Simulation summary

According to DFT-PBEsol, the lanthanum cobalt platinum oxide La2CoPtO6 (#14) (spins ferromagnetic) has a magnetic moment of 0.30 μB per atom. According to PET-OMAD-S (machine-learned potential), fcc Ir has a volume of 14.0 Å³ per atom. Experiment gives Ir (Fm-3m) a volume of 14.15 Å³/atom (diffraction). According to PET-OMat-S (machine-learned potential), V2TiZr2N5 (R3m) (-1.5% uniaxial strain along [0001]) has an energy relative to the unstrained cell of 2.251 meV/atom and a uniaxial stress, positive in tension of -4.651 GPa. At the MACE-MPA-0 (machine-learned potential) level, Hf4CO2N (#123) shows a lowest optical phonon at the zone centre (negative if imaginary) of -64.95 cm⁻¹. At the MACE-MPA-0 (machine-learned potential) level, the indium aluminum arsenide In2AlAs3 (#63) (remark: without LO-TO splitting) shows a highest zone-center phonon of 237 cm⁻¹. According to PET-OMat-S (machine-learned potential), Rb2LaBiTe4 (P2/m) (at 1 GPa) has a volume of 39.4 Å³ per atom. At the TM level, the cadmium aluminum fluoride CdAlF5 (#71) shows a calculated smallest direct gap of 4.906 eV. At the r2SCAN+rVV10 level, SbI3 (#162) (on the lattice of RuI3) shows a mean distance to the nearest neighbour of 2.936 Å and a mean distance from the Sb site to its 6 nearest neighbours of 2.936 Å. At the rVV10 level, the europium ruthenium arsenide EuRuAs (#129) shows a formation energy of -0.66 eV per atom. At the PET-MAD-S 1.6 (machine-learned potential) level, the hafnium arsenide Hf3As4 (#12) shows a bulk modulus of 86 GPa. According to HSE06+D3, β-GaS (#194) (+0.75% uniaxial strain along [11-20]) has a calculated smallest direct gap of 2.736 eV, a hole mass (harmonic mean over directions) of 0.542 m_e, an energy relative to the unstrained cell of 0.403 meV/atom and a uniaxial stress, positive in tension of 0.825 GPa. Measurements on unstrained GaS (P63/mmc) find a smallest direct gap of 2.92 eV (modulated reflectance at room temperature). According to DFT-HSE06, Cs4K2SbP (P-6m2) has a calculated smallest direct gap of 0.852 eV. According to DFT-HSE06, the strontium platinum hydride SrPtH4 (#71) (+2.25% shear strain between [001] and [100]) has an electron effective mass of 0.30 electron masses. At the DFT-r2SCAN level, intermetallic Ru4IrNi (#156) shows a calculated band gap of 0.00 eV. At the OFR2 level, Rh3PtCu4 (P2/m) (at 4 GPa) shows a density of states within about 0.2 eV of the Fermi level of 0.887 states/eV per atom. At the RPA@r2SCAN level, FeTeSe (#10) shows a formation energy of -0.26 eV per atom. According to HISS, intermetallic La4Zn3 (#148) has a volume of 28.3 Å³ per atom. At the r2SCAN+rVV10 level, CSe2 (#167) shows a formation energy of 0.69 eV per atom. At the DFT-HSE06 level, WMo3S7Te (Pm) shows a calculated smallest direct gap of 1.424 eV. According to PBEsol+DMFT, the aluminum cobalt selenide AlCoSe3 (#36) has a calculated band gap of 0.00 eV. At the DFT-r2SCAN level, orthorhombic BeSiN2 (Pna21) (+0.75% biaxial strain in the (001) plane) shows an electron effective mass of 0.48 electron masses. At the MACE-MPA-0 (machine-learned potential) level, Ag2CdGeTe3Se (#8) shows a shear modulus (Hill average) of 10.99 GPa, a Young's modulus (Hill average) of 29.89 GPa, a Poisson's ratio (Hill average) of 0.359, a longitudinal speed of sound in a polycrystal of 2.986 km/s, a transverse speed of sound in a polycrystal of 1.399 km/s and an elastic Debye temperature of 147.9 K. According to r2SCAN+SOC, intermetallic Pt6Ag2Zn (#69) (+1.2% biaxial strain in the (001) plane) has a density of states within about 0.2 eV of the Fermi level of 0.804 states/eV per atom. According to r2SCAN+D3(BJ), C6H5I2N (P212121) (+2% biaxial strain in the (010) plane, other dimensions held) has a mean distance to the nearest neighbour of 1.279 Å, a shortest distance from H to its first shell of neighbours of 1.012 Å and a longest distance from H to its first shell of neighbours of 1.085 Å.